Computed values

Within PBEsol, CaF4Pb [R-3m] (remark: without LO-TO splitting) is found to have a highest phonon wavenumber at q = 0 (without LO–TO splitting) of 323 cm⁻¹.
Within PBE, H3O9P3Sc2 [P63/m] (ε_biax = +3.6% in the (0001) plane) (remark: without LO-TO splitting) is found to have a highest phonon wavenumber at q = 0 (without LO–TO splitting) of 2416 cm⁻¹.
Ga5N6Y [P2/m] was studied in PET-OMAD-S (machine-learned potential) (remark: without LO-TO splitting), where its highest phonon wavenumber at q = 0 (without LO–TO splitting) equals 663 cm⁻¹.
Within PBEsol, NaH [Fm-3m] (remark: without LO-TO splitting) is found to have a highest phonon wavenumber at q = 0 (without LO–TO splitting) of 519 cm⁻¹. Experiment gives it a highest zone-centre phonon of 500.3 cm⁻¹ (powder, zone-centre TO phonon).
STeZn2 [R3m] was studied in PBEsol (remark: without LO-TO splitting), where its highest phonon wavenumber at q = 0 (without LO–TO splitting) equals 298 cm⁻¹.
Within rev-vdW-DF2, wurtzite zinc sulphide (+1.5% uniaxial deformation along [0001]) (remark: without LO-TO splitting) is found to have a highest phonon wavenumber at q = 0 (without LO–TO splitting) of 321 cm⁻¹. Experiment gives unstrained ZnS (F-43m) a highest zone-centre phonon of 276.9 cm⁻¹ (inelastic neutron scattering at room temperature).
hexagonal lanthana (under an applied pressure of 6 GPa) was studied in PBEsol (remark: without LO-TO splitting), where its highest phonon wavenumber at q = 0 (without LO–TO splitting) equals 456 cm⁻¹. As measured, La2O3 (P-3m1) at ambient pressure has a highest zone-centre phonon of 408 cm⁻¹ (single crystal, Raman spectroscopy).
Al2GaLuO6 [R3] was studied in PBE (remark: without LO-TO splitting), where its highest phonon wavenumber at q = 0 (without LO–TO splitting) equals 671 cm⁻¹.
Zr2N2O [P21/m] (+3% biaxial strain in the (001) plane, other dimensions held) was studied in PBE (remark: without LO-TO splitting), where its highest phonon wavenumber at q = 0 (without LO–TO splitting) equals 642 cm⁻¹.
Within PBEsol, LiHS (lithium hydrosulfide) [Ama2] (remark: without LO-TO splitting) is found to have a highest phonon wavenumber at q = 0 (without LO–TO splitting) of 2529 cm⁻¹.
Within SevenNet-l3i5 (machine-learned potential), YTaO4 (yttrium tantalate) [P-4m2] (remark: without LO-TO splitting) is found to have a highest phonon wavenumber at q = 0 (without LO–TO splitting) of 653 cm⁻¹. When YTaO4 (C2/c) is measured, the highest zone-centre phonon is 825 cm⁻¹ (powder, Raman at room temperature).
Within LDA, KRbAu2 [Fm-3m] (remark: without LO-TO splitting) is found to have a highest phonon wavenumber at q = 0 (without LO–TO splitting) of 121 cm⁻¹.
CdHgSSe [P3m1] was studied in PBE (remark: without LO-TO splitting), where its highest phonon wavenumber at q = 0 (without LO–TO splitting) equals 242 cm⁻¹.
Within r2SCAN+D4, Cd2S3Zn [Imm2] (under an applied pressure of 3 GPa) (remark: without LO-TO splitting) is found to have a highest phonon wavenumber at q = 0 (without LO–TO splitting) of 340 cm⁻¹.
Within MACE-MPA-0 (machine-learned potential), Na2MgCd [P63/mmc] (remark: without LO-TO splitting) is found to have a highest phonon wavenumber at q = 0 (without LO–TO splitting) of 187 cm⁻¹.
Br2CsK [P-3m1] (biaxially strained by +1.5% in the (0001) plane, cell otherwise fixed) was studied in PBEsol (remark: without LO-TO splitting), where its highest phonon wavenumber at q = 0 (without LO–TO splitting) equals 118 cm⁻¹.
Within MACE-MPA-0 (machine-learned potential), In3GaN4 [Cm] (remark: without LO-TO splitting) is found to have a highest phonon wavenumber at q = 0 (without LO–TO splitting) of 588 cm⁻¹.
Within SevenNet-0 (machine-learned potential), AsNbP [Cm] (remark: without LO-TO splitting) is found to have a highest phonon wavenumber at q = 0 (without LO–TO splitting) of 364 cm⁻¹.
A nanosheet of AsSbSe2Te was studied in PBEsol (remark: without LO-TO splitting), where its highest phonon wavenumber at q = 0 (without LO–TO splitting) equals 217 cm⁻¹.
geikielite (magnesium titanate) was studied in PBEsol (remark: without LO-TO splitting), where its highest phonon wavenumber at q = 0 (without LO–TO splitting) equals 702 cm⁻¹. As measured, it has a highest zone-centre phonon of 714 cm⁻¹ (powder, 293 K, Raman spectroscopy).
Within LDA, AlIn3NSb3 [R3m] (remark: without LO-TO splitting) is found to have a highest phonon wavenumber at q = 0 (without LO–TO splitting) of 596 cm⁻¹.
Within LDA, AlAs2In2Sb [P3m1] (under an applied pressure of 1 GPa) (remark: without LO-TO splitting) is found to have a highest phonon wavenumber at q = 0 (without LO–TO splitting) of 317 cm⁻¹.
Within PBE, AsIn4Sb3 [P-4m2] (under an applied pressure of 3 GPa) (remark: without LO-TO splitting) is found to have a highest phonon wavenumber at q = 0 (without LO–TO splitting) of 200 cm⁻¹.
A sheet of P (+1.6% biaxial strain in its plane) was studied in revPBE (remark: without LO-TO splitting), where its highest phonon wavenumber at q = 0 (without LO–TO splitting) equals 443 cm⁻¹.
BiC2Ta [R3m] was studied in PET-OMat-S+D3(BJ) (machine-learned potential) (remark: without LO-TO splitting), where its highest phonon wavenumber at q = 0 (without LO–TO splitting) equals 740 cm⁻¹.
GeO4Ti [Cmmm] was studied in rigid-ion Morse (force field) (remark: without LO-TO splitting), where its highest phonon wavenumber at q = 0 (without LO–TO splitting) equals 929 cm⁻¹.
Within PBEsol, As3Ga2In2Sb [Pm] (remark: without LO-TO splitting) is found to have a highest phonon wavenumber at q = 0 (without LO–TO splitting) of 254 cm⁻¹.
rock-salt hafnium nitride was studied in PBEsol (remark: without LO-TO splitting), where its highest phonon wavenumber at q = 0 (without LO–TO splitting) equals 510 cm⁻¹.
Within PBEsol, orthorhombic platinum silicide [Pnma] (remark: without LO-TO splitting) is found to have a highest phonon wavenumber at q = 0 (without LO–TO splitting) of 405 cm⁻¹.
Within PET-OMAD-S (machine-learned potential), Al10NbTa [R-3] (remark: without LO-TO splitting) is found to have a highest phonon wavenumber at q = 0 (without LO–TO splitting) of 369 cm⁻¹.
Within PBE, a nanosheet of Hf3S5Te (+1.5% in-plane biaxial strain) (remark: without LO-TO splitting) is found to have a highest phonon wavenumber at q = 0 (without LO–TO splitting) of 304 cm⁻¹.
CdCoO2 [P-4m2] was studied in SevenNet-l3i5 (machine-learned potential) (remark: not the ground state; without LO-TO splitting), where its highest phonon wavenumber at q = 0 (without LO–TO splitting) equals 435 cm⁻¹.